DFT results

We ran DFT (LDA) on hexagonal Y6FeSb2 (P-62m, No. 189) and found that its D(E) averaged from about 0.4 eV below to about 0.4 eV above EF is 1.104 states/eV per atom and its largest single-site spin moment (m_max) is 0.000 μB.
When trirutile WV2O6 is calculated with BLYP, the D(E) averaged from about 0.4 eV below to about 0.4 eV above EF is 0.494 states/eV per atom, the spin polarization near the Fermi level is 82.97 % and the largest single-site spin moment (m_max) is 1.695 μB. In the lab, it shows an ordered moment of 0.9 μB (for V, neutron powder diffraction).
We ran DFT-HSE06 on the monoclinic Pb2Sn2SeTe3(010) surface (C2/m, No. 12) (8.9 Å slab) and found that its calculated lowest direct band-gap energy E_dir is 1.097 eV.
We ran HSE12s on tetragonal BaNbNiAs2 (I-4m2, No. 119) and found that its D(E) averaged from about 0.4 eV below to about 0.4 eV above EF is 0.515 states/eV per atom.
When tetragonal TiBi4 (P4/mcc, No. 124) is calculated with PET-OMat-S (machine-learned potential) (remark: doubtful: it relaxed to a cell whose proportions differ from the given one's by over 8%), the bulk modulus B0 is 31 GPa.
We ran SOGGA on a neutral Sr-on-Rh antisite in SrRhNiGa2 (I-4m2) (25-atom cell) and found that its D(E) averaged from about 0.4 eV below to about 0.4 eV above EF is 0.569 states/eV per atom.
When the orthorhombic Rh4Ni(001) surface (Immm, No. 71) (13.2 Å slab) is calculated with DFT-HSE06, the calculated band gap is 0.00 eV.
We ran DFT-r2SCAN on the tetragonal Ti4AuZn(110) surface (P4/mmm, No. 123) (6.4 Å slab) and found that its WF is 4.23 eV.
When a two-dimensional structure of monoclinic ordered W0.5Mo0.5S2 (Pc, No. 7) (1 monolayer) is calculated with GLLB-SC, the electron band mass is 0.39 m_0.
We ran SG4 on SrCa2Zn5Ga4 (C2) and found that its D(E) averaged from about 0.4 eV below to about 0.4 eV above EF is 0.365 states/eV per atom and its alloy formation enthalpy from the R-3m parent compounds SrCa2Zn9 and SrCa2Ga9 is -38.80 meV/atom.
We ran HSEsol on monoclinic Zr4IrPt7Ag4 (C2, No. 5) (distant pair) (remark: doubtful: it includes the strain energy of another functional's geometry) and found that its pair interaction energy E_int (negative values indicate attraction) is 0.052 eV.
We ran PET-OMat-S (machine-learned potential) on the orthorhombic Sc2IrCoGa4(010) surface (Amm2, No. 38) (10.2 Å slab) and found that its surface energy γ is 1.45 J/m^2.
We ran DFT-r2SCAN on tetragonal U2Ir2Ga (P4/mbm, No. 127) and found that its calculated band gap is 0.00 eV.
When Zn incorporated on the Ga sublattice (Zn_Ga) (site 4 of 4) in hexagonal ordered GaSe0.25S0.75 (P-6m2, No. 187) (on 1 of 24 sublattice sites) is calculated with rMS-RPBEl (remark: doubtful), the total spin moment per cell is 0.126 μB and the largest single-site spin moment (m_max) is 0.021 μB.
We ran rVV10 on a sheet of Ag2CdP2S6 (C2/c) (1 layer) and found that its electron affinity χ is 4.41 eV.
We ran r2SCAN+SOC on trigonal PtAgBi2 (P-3m1, No. 164) and found that its D(E) averaged from about 0.4 eV below to about 0.4 eV above EF is 0.387 states/eV per atom.
When Al incorporated on the Zn sublattice (Al_Zn) (14-fold site) in tetragonal Pd4Zn2GaSn (P4/mmm, No. 123) (on 1 of 8 sublattice sites) is calculated with r2SCAN+rVV10, the D(E) averaged from about 0.4 eV below to about 0.4 eV above EF is 0.348 states/eV per atom.
When tetragonal Y3CBi (P4/mbm, No. 127) is calculated with v2-sregTM, the D(E) averaged from about 0.2 eV below to about 0.2 eV above EF is 0.647 states/eV per atom.
When tetragonal BaSrCa2Te8 (P422, No. 89) is calculated with MS0, the enthalpy of formation is -1.22 eV atom⁻¹.
When trigonal CsYMnBr6 (P312, No. 149) is calculated with DFT-r2SCAN, the calculated band gap is 3.51 eV.
We ran DFT-r2SCAN on the hexagonal AuGa(10-10) surface (P6_3/mmc, No. 194) (10.0 Å slab) and found that its surface energy γ is 0.79 J/m^2.
We ran HSE12 on the orthorhombic FrPbBi(100) surface (Imm2, No. 44) (10.3 Å slab) and found that its calculated lowest direct band-gap energy E_dir is 1.530 eV.
When the orthorhombic VPd(100) surface (Pnma, No. 62) (13.8 Å slab) is calculated with DFT-r2SCAN, the average distance from each atom to its closest neighbor is 2.645 Å, the film thickness t from the outermost nuclear positions is 12.56 Å and the closest atom–atom distance is 2.615 Å.
When Ta incorporated on the Nb sublattice (Ta_Nb) (next to 3 Nb, 1 Ru and 12 V) in rhombohedral Nb3V8Ru (R3m, No. 160) (dopant: Ta, 16.7%) is calculated with DFT-PBEsol, the D(E) averaged from about 0.4 eV below to about 0.4 eV above EF is 0.893 states/eV per atom.
When a neutral vacant Fr site (Va_Fr) in tetragonal Fr2AsOF5 (I4mm, No. 107) (supercell of 36 atoms) is calculated with v2-sregTM, the total spin moment per cell is 1.01 μB and the largest single-site spin moment (m_max) is 0.253 μB.
We ran DFT-PBEsol on Ca3Hf2TiIr3Ga3 (Imm2) and found that its aggregate shear-wave velocity VS is 2.281 km/s and its Debye temperature from elastic constants is 295.7 K.
We ran DFT-r2SCAN on the tetragonal NbNi2(001) surface (I4/mmm, No. 139) (7.8 Å slab) and found that its average distance from each atom to its closest neighbor is 2.543 Å, its film thickness t from the outermost nuclear positions is 6.343 Å and its closest atom–atom distance is 2.542 Å.
We ran TASK on monoclinic Cs3Bi3S3Te2Se (Cm, No. 8) and found that its electron band mass is 0.26 m_0.
When a neutral vacant Ta site (Va_Ta) in cubic TaIrCu4 (F-43m, No. 216) (supercell of 24 atoms) is calculated with DFT-r2SCAN, the D(E) averaged from about 0.4 eV below to about 0.4 eV above EF is 0.535 states/eV per atom.
We ran DFT-r2SCAN on a neutral Cu-on-Ir antisite in IrAgCu6 (P4/mmm) (32-atom cell, from the pure elements) and found that its defect formation energy is -0.54 eV.
When the rhombohedral Mg3Ga(0001) surface (R-3m, No. 166) (9.9 Å slab) is calculated with DFT-HSE06 (remark: doubtful: the k-mesh, or the interpolation on it, may be too coarse), the WF is 3.67 eV.
When the orthorhombic SrCo2GeN(100) surface (Cmcm, No. 63) (3.9 Å slab) is calculated with DFT-HSE06, the D(E) averaged from about 0.2 eV below to about 0.2 eV above EF is 0.331 states/eV per atom.